Calculated properties

As measured, W0.5Mo0.5S2 (alloy, P63/mmc) has a band gap of 1.4 eV (photoluminescence at ambient conditions). At the HSE06@PBE level, ordered W$_{0.5}$Mo$_{0.5}$S$_{2}$ (space group P$\bar{3}$m1, No. 164) shows a calculated band gap E$_{g}$ of 1.3 eV.